ilmenite-type silver antimonate by r²SCAN, of the electrons alone -> optical refractive index 2.101, n<sub>max</sub> − n<sub>min</sub> 0.042
tetragonal CsPb<sub>2</sub>Cl<sub>5</sub> (space group I4/mcm) by r²SCAN+rVV10 -> ω<sub>max</sub>(Γ) without LO-TO splitting 220 cm-1, strongest Raman mode frequency 203 cm-1, scattering efficiency S of the strongest band at Raman shifts above 50 cm⁻¹ 287.3 10⁻⁹ per cm and steradian, total Raman scattering efficiency above 50 cm⁻¹ (excluding LO modes) 790.9 10⁻⁹ per cm and steradian, integrated intensity of the dominant Raman line normalised to the sum over all lines above 50 cm⁻¹ (LO lines excluded) 36 %
K<sub>4</sub>Sr<sub>2</sub>Sb<sub>2</sub>O (space group I4/mmm) by r²SCAN+rVV10 -> magnetic moment 0.00 Bohr magnetons per atom
LiBeSi2P (space group P3m1) by hybrid DFT (HSE06) -> computed E<sub>g</sub> 1.31 eV
thallium antimony telluride (space group R-3m), temperature: 300 by PET-OMat, anharmonic (SCPH), static frequency at 300 K, on a structure that the potential relaxed and DFT didn't -> static frequency of the lowest Γ-point optical phonon at room temperature from SCPH with a machine-learned potential 36 cm-1
LuInS<sub>2</sub> (space group R-3m) by optB86b-vdW -> magnetic moment 0.00 Bohr magnetons per atom
RbCu<sub>3</sub>Br<sub>4</sub> (space group I222) by r²SCAN+rVV10 -> mean refractive index change per unit pressure 64.96 10⁻³ per GPa, largest longitudinal-mode acousto-optic figure of merit 134.15 10⁻¹⁵ s³/kg, largest Brillouin scattering figure of merit n⁷p²/ρv 1153.3 10⁻⁹ m² s/kg
ThPd<sub>3</sub> (space group I4/mmm) by DFT (r2SCAN) -> ρ<sub>calc</sub> 12.27 g/cm3, E<sub>coh</sub> 5.44 eV/atom, D(E<sub>F</sub>) 0.274 per eV per atom
BaSmFe<sub>2</sub>O<sub>5</sub> (space group P4/mmm) by DFT (r2SCAN) (remark: 4f moments left out) -> magnetic moment 0.00 Bohr magnetons per atom
Dion–Jacobson RbSr<sub>2</sub>Nb<sub>3</sub>O<sub>10</sub> by hybrid DFT (HSE06) -> atomic volume 14.7 Å³/atom; vs measured: volume 14.48 Å³/atom (diffraction)
In<sub>3</sub>SeBr<sub>3</sub> (space group Pmc2<sub>1</sub>) by r²SCAN+rVV10 -> E<sub>form</sub> -0.74 eV/atom
Ba<sub>2</sub>NBr (space group P-3m1) by r²SCAN+rVV10 -> atomic volume 28.0 Å³/atom
Ge<sub>3</sub>TeI<sub>2</sub>Br<sub>2</sub> (space group Cm) by r²SCAN+rVV10 -> atomic volume 31.2 Å³/atom
pyrochlore Mn<sub>2</sub>In<sub>2</sub>O<sub>7</sub> by DFT (r2SCAN) -> maximum local magnetic moment 2.55 μ_B, volume magnetization μ<sub>0M</sub> 0.61 T, energy by which FM order is favored over the best competing order 13 meV per magnetic atom
silicon disulfide (space group I4/mcm) by r²SCAN+D3 -> atomic volume 26.1 Å³/atom; vs measured: SiS2 (I-42d): volume 21.34 Å³/atom (diffraction)
AlZrTe (space group P4/nmm) by DFT (r2SCAN) -> E<sub>form</sub> -0.68 eV/atom
AuGaS<sub>3</sub> (space group Pmma) by derived from a calculation of effective masses (r²SCAN on HSE06+D3's structure, without spin-orbit coupling) -> minimum in-plane hole effective mass (r2SCAN) 0.51 m0, r²SCAN valence-band effective mass ratio in the layer plane (heaviest to lightest direction) 9.5
Cu3Mo2O9 (space group P-1) by DFT (r2SCAN) -> computed E<sub>g</sub> 1.14 eV
cubic perovskite barium zirconate by hybrid DFT (HSE06) -> magnetic moment 0.00 Bohr magnetons per atom
Ca5As6P2 (space group C2/m) by DFT (r2SCAN) (remark: without LO-TO splitting) -> maximum zone-center phonon frequency (no LO-TO splitting) 388 cm-1
LaTbO<sub>3</sub> (space group P3m1) by a learned potential, quasi-harmonic to first order, on a structure that the potential relaxed and DFT didn't -> linear thermal expansion coefficient α<sub>c</sub> at room temperature calculated with a machine learning interatomic potential 17.0 10⁻⁶/K
Sr<sub>3</sub>PbS<sub>4</sub> (space group Pmmm) by r²SCAN, averaged at 300 K -> average hole effective mass 0.48 m0
KTlWO4 (space group P212121) by r²SCAN+rVV10 -> largest Brillouin scattering figure of merit n⁷p²/ρv 403.1 10⁻⁹ m² s/kg, mean refractive index change per unit pressure 26.07 10⁻³ per GPa, max. stress optical coefficient (SOC) 20.27 per TPa, largest longitudinal-mode acousto-optic figure of merit 38.8 10⁻¹⁵ s³/kg
Mg2SbI (space group R-3m) by r²SCAN+rVV10, averaged at 300 K -> average hole effective mass 0.52 m0
CaPbTe<sub>2</sub> (space group P4/mmm) by r²SCAN+rVV10 -> atomic volume 33.2 Å³/atom
Mg<sub>6</sub>PtAl<sub>2</sub> (space group P-62m) by DFT (r2SCAN) -> atomic volume 19.4 Å³/atom
indium(I) bromide (space group P4/nmm) by optB86b-vdW -> ρ<sub>calc</sub> 5.26 g/cm3, energy relative to competing phases 29 meV per atom; vs measured: InBr (Cmcm): density 4.98 g/cm³
SrNb<sub>2</sub>O<sub>5</sub> (space group I4<sub>1</sub>/amd) by DFT (PBEsol) -> atomic volume 12.3 Å³/atom
RuBe2 (space group P-62m) by DFT (r2SCAN) -> ρ<sub>calc</sub> 6.26 g/cm3, energy relative to competing phases 449 meV per atom, E<sub>coh</sub> 4.61 eV/atom, D(E<sub>F</sub>) 0.46 per eV per atom
hydrogen iodide (space group P4<sub>2</sub>/n) by r²SCAN+rVV10 -> main component V<sub>zz</sub> of the iodine EFG tensor 85.88 10²¹ V/m², η<sub>Q</sub>(I) 0.18, ¹²⁷I NQR frequency ν<sub>2</sub> (±3/2 ↔ ±5/2) 426.0 MHz
Li<sub>4</sub>LaAsI<sub>4</sub> (space group I4/mmm) by r²SCAN+rVV10, averaged at 300 K -> average hole effective mass 0.28 m0
AgSbI<sub>4</sub> (space group P2/c) by r²SCAN+rVV10 -> magnetic moment 0.00 Bohr magnetons per atom